Calculated properties

- Sr2La2O5 (Cmce), n-type conduction: HSE06 with spin–orbit coupling thermoelectric power at 300 K and a carrier density of 1e+18 cm⁻³ -539 uV/K, thermoelectric power at 300 K and a carrier density of 1e+19 cm⁻³ -342 uV/K, thermoelectric power at 300 K and a carrier density of 1e+20 cm⁻³ -158 uV/K, thermoelectric power at 300 K and a carrier density of 1e+21 cm⁻³ -38 uV/K
- BaAg2SiSe4 (I222), n-type conduction: r2SCAN with spin–orbit coupling (remark: The undoped crystal's own electrons and holes change the coefficient by 10 μV/K or more up to 10¹⁸ per cm³ at 900 K, and the second set's often at heavier doping and lower temperature too. Those values hang on the gap, and on giving electrons and holes the same relaxation time. r2SCAN usually makes a gap too narrow. HSE06 gives these bands a gap of 1.23 eV) thermoelectric power at 600 K and a carrier density of 1e+18 cm⁻³ -411 uV/K, thermoelectric power at 600 K and a carrier density of 1e+19 cm⁻³ -224 uV/K, thermoelectric power at 600 K and a carrier density of 1e+20 cm⁻³ -102 uV/K
- ZrTeS2 (P2_1/m): r2SCAN+rVV10 (remark: may be too low, without LO-TO splitting) largest phonon frequency in the Brillouin zone 386 1/cm
- Sn2TeS6 (P-31m): r2SCAN with spin–orbit coupling (remark: The undoped crystal's own electrons and holes change the coefficient by 10 μV/K or more up to 10¹⁸ per cm³ at 900 K, and the second set's often at heavier doping and lower temperature too. Those values hang on the gap, and on giving electrons and holes the same relaxation time. r2SCAN usually makes a gap too narrow. HSE06 gives these bands a gap of 1.36 eV) intrinsic S at 600 K -246 uV/K, intrinsic S at 900 K -184 uV/K
- Sr2GaSbS5 (Cmc21): r2SCAN (remark: signs depend on the cell's orientation) d32 (SHG) 7.28 pm/V, d33 (SHG) 6.10 pm/V, d31 (SHG) 4.73 pm/V
- NbS2Br2 (P-1), evaluated at temperature T = 600 K: r2SCAN+rVV10 phonon frequency below which 50% of the heat is carried for a grain size of 100 nm 48 1/cm, phonon frequency below which 90% of the heat is carried for a grain size of 100 nm 104 1/cm
- GaNbO4 (C2/m): r2SCAN atomic volume 12.4 A^3/atom; vs lab value: GaNbO4 (C2): volume 12.59 Å³/atom (diffraction)
- 6H-A Ba3NiSb2O9, evaluated at temperature T = 300 K: r2SCAN+U κ_lat 2.5 W/m-K, lattice thermal conductivity without isotope scattering 2.5 W/m-K, phonon thermal conductivity for a grain size of 100 nm 2.1 W/m-K, phonon thermal diffusivity 1.0 mm²/s, constant-volume heat capacity 2.37 MJ/(m³ K), heat-capacity-weighted anharmonic phonon linewidth as a percentage of frequency 3.0
- B19 MoIr (Pmma): PBEsol with spin–orbit coupling unscreened plasma frequency 6.4 eV, vF,rms 0.58 ×10⁶ m/s, total DOS at the Fermi level (both spins) 0.67 per eV per atom, λep 0.45, electron-phonon coupling parameter for transport 0.45, phonon energy at which the cumulative transport electron-phonon coupling reaches half its total 23 meV
- KHf2(AsO4)3 (R-3c): r2SCAN (remark: has imaginary modes) largest phonon frequency in the Brillouin zone 1027 1/cm, highest zone-centre LO frequency 1027 1/cm
- HgCdSe2 (P3m1), evaluated at temperature T = 300 K: r2SCAN+rVV10 median phonon mean free path for heat conduction 5.8 nm, median phonon group velocity (heat-carrying modes) 1.2 km s⁻¹, median relaxation time of heat-carrying phonons 4.6 ps
- BaSrZnAs2 (Cmc2_1): r2SCAN+rVV10 and r2SCAN C11 98.3 GPa, C12 32.9 GPa, C13 28.2 GPa, C22 78.4 GPa, C23 33.8 GPa, C33 54.2 GPa
- FeB-type LaSi: r2SCAN mean force-constant self-term for La 93 N/m, mean force-constant self-term for Si 93 N/m
- Mg2VF6 (P42/mnm): r2SCAN+U vibrational Helmholtz energy A_vib at 50 K 58 meV per atom, vibrational Helmholtz energy A_vib at 100 K 57 meV per atom, vibrational Helmholtz energy A_vib at 200 K 49 meV per atom, vibrational Helmholtz energy A_vib at 298 K 32 meV per atom, vibrational Helmholtz energy A_vib at 600 K -56 meV per atom, vibrational Helmholtz energy A_vib at 1000 K -231 meV per atom
- Mg3HgS4 (P-43m): r2SCAN ΔE_hull 34 meV per atom, cohesive energy Ec 3.46 eV/atom, density ρ 3.56 g/cm^3, E_form (SOC) -1.288 eV/atom
- La6TeO12 (R-3), at 300 K: r2SCAN 50% thermal conductivity accumulation frequency 55 1/cm, 90% thermal conductivity accumulation frequency 128 1/cm
- tetragonal YOF, n-type conduction: r2SCAN with spin–orbit coupling thermoelectric power at 600 K and a carrier density of 1e+18 cm⁻³ -728 uV/K, thermoelectric power at 600 K and a carrier density of 1e+19 cm⁻³ -531 uV/K, thermoelectric power at 600 K and a carrier density of 1e+20 cm⁻³ -340 uV/K, thermoelectric power at 600 K and a carrier density of 1e+21 cm⁻³ -180 uV/K
- Sr2Ca2SbAsO (I4mm), evaluated at temperature T = 600 K: r2SCAN+rVV10 50% thermal conductivity accumulation frequency 52 1/cm, 90% thermal conductivity accumulation frequency 222 1/cm
- K2NiAs2 (Cmcm): r2SCAN with spin–orbit coupling (remark: The undoped crystal's own electrons and holes change the coefficient by 10 μV/K or more up to 10¹⁸ per cm³ at 300 K, up to 10²⁰ at 600 K and up to 10²⁰ at 900 K, and the second set's often at heavier doping and lower temperature too. Those values, of which some even have their sign reversed, hang on the gap, and on giving electrons and holes the same relaxation time. r2SCAN usually makes a gap too narrow. HSE06 gives these bands a gap of 1.41 eV) intrinsic a-axis conductivity normalised by the relaxation time τ at 300 K 0.037 ×10¹⁸ per Ω m s, intrinsic a-axis conductivity normalised by the relaxation time τ at 600 K 1.9 ×10¹⁸ per Ω m s, intrinsic a-axis conductivity normalised by the relaxation time τ at 900 K 7.2 ×10¹⁸ per Ω m s, conductivity-to-relaxation-time ratio (undoped, b direction, 300 K) 0.00024 ×10¹⁸ per Ω m s, conductivity-to-relaxation-time ratio (undoped, b direction, 600 K) 0.022 ×10¹⁸ per Ω m s, conductivity-to-relaxation-time ratio (undoped, b direction, 900 K) 0.14 ×10¹⁸ per Ω m s
- Sr3Sc(BO3)3 (R-3), hole transport: r2SCAN with spin–orbit coupling (remark: The holes are so heavy that they may hop rather than move in bands, which the calculation assumes) maximum PF/τ at 300 K 8.6 ×10¹⁰ W/(m K² s), maximum PF/τ at 600 K 8.4 ×10¹⁰ W/(m K² s), maximum PF/τ at 900 K 7.7 ×10¹⁰ W/(m K² s)
- K4Na2TeO6 (P2_1/c), hole transport: r2SCAN with spin–orbit coupling (remark: The holes are so heavy that they may hop rather than move in bands, which the calculation assumes) thermoelectric power at 300 K and a carrier density of 1e+18 cm⁻³ 773 uV/K, thermoelectric power at 300 K and a carrier density of 1e+19 cm⁻³ 575 uV/K, thermoelectric power at 300 K and a carrier density of 1e+20 cm⁻³ 377 uV/K, thermoelectric power at 300 K and a carrier density of 1e+21 cm⁻³ 182 uV/K
- Cs2PdC2 (P-3m1), at 300 K: r2SCAN phonon frequency below which 50% of the heat is carried for a grain size of 100 nm 99 1/cm, phonon frequency below which 90% of the heat is carried for a grain size of 100 nm 241 1/cm
- Mg3Al14O24 (Cm), electrons: r2SCAN with spin–orbit coupling maximum PF/τ at 300 K 2.6 ×10¹⁰ W/(m K² s), maximum PF/τ at 600 K 7.3 ×10¹⁰ W/(m K² s), maximum PF/τ at 900 K 13 ×10¹⁰ W/(m K² s)
- ZnMo2O7 (P21), holes: r2SCAN with spin–orbit coupling thermoelectric power at 900 K and a carrier density of 1e+18 cm⁻³ 838 uV/K, thermoelectric power at 900 K and a carrier density of 1e+19 cm⁻³ 639 uV/K, thermoelectric power at 900 K and a carrier density of 1e+20 cm⁻³ 441 uV/K, thermoelectric power at 900 K and a carrier density of 1e+21 cm⁻³ 243 uV/K